Experiment gives CeS (Fm-3m) a band gap of 0 eV (cubic, metallic, no gap). rocksalt CeS was studied in DFT (PBEsol), where its calculated band gap equals 0.00 eV. In the lab, GaSb (F-43m) shows a band gap of 0.67 eV. zincblende GaSb was studied in HSE03, where its calculated band gap equals 0.31 eV. Al2SbP (space group R3m, No. 160) was studied in PBE+D2, where its calculated band gap equals 0.46 eV. the GeSiN2O (010) surface (space group Cc, No. 9) (5.7 Å thick) was studied in DFT (PBEsol), where its calculated band gap equals 1.94 eV.